Computed values

chalcopyrite copper indium telluride
functional: DFT (LDA)
volume per atom: 28.4 A^3/atom
expt.: volume 29.33 Å³/atom (diffraction)